First-principles data

MACE-MPA-0 (machine-learned potential) predicts that monoclinic RuBC [P21/m] (2/2 superlattice) has an E_f of 0.28 eV per atom.
DFT (r2SCAN) predicts that rhombohedral InBiTeSe [R3m] (1/1 superlattice) has a volumetric mass density of 7.062 g/cc, an average nearest-neighbor distance ⟨dNN⟩ of 3.065 Å, a cell length a of 4.412 Å, a cell length c of 22.20 Å, an average distance from Te to its 6 nearest neighbors of 3.247 Å and an average distance from Se to its 6 nearest neighbors of 3.058 Å.
hybrid DFT (HSE06) predicts that tetragonal CdZr3 [I4/mmm] (remark: doubtful: it includes the strain energy of another functional's geometry) has an E_f of -0.04 eV per atom.
MACE-MPA-0 (machine-learned potential) gives orthorhombic Sc2AgMg [Cmcm] an atomic volume of 21.6 A^3/atom.
DFT (LDA) gives MgTiIrZn [F-43m] an average DOS within approximately ±0.4 eV of the Fermi level of 0.642 states/eV per atom, a G_Hill of 52.74 GPa, a Young's modulus E in the Hill approximation of 142.4 GPa, an elastic constant C11 of 191.9 GPa, an elastic constant C12 of 142.0 GPa and an elastic constant C44 of 86.56 GPa.
PET-OMat-S (machine-learned potential) predicts that hexagonal Ti4GeBCP [P-6m2] (2/2 superlattice) has a G_Hill of 96.77 GPa, a Young's modulus E in the Hill approximation of 238.8 GPa, an elastic constant C11 of 245.5 GPa, an elastic constant C12 of 88.94 GPa, an elastic constant C13 of 98.30 GPa and an elastic constant C33 of 290.7 GPa.
When ZnSiP2 (chalcopyrite, I-42d) is measured, the band gap is 2.1 eV (earlier experiments on single crystals). hybrid DFT (HSE06) predicts that rhombohedral zinc silicon phosphide [R3m] (remark: doubtful) has a calculated E_gap of 0.23 eV.
OFR2 gives monoclinic Mg4Ag6InHg [P2/m] (1/1 superlattice) (remark: doubtful: it includes the strain energy of another functional's geometry) an E_f of -0.15 eV per atom.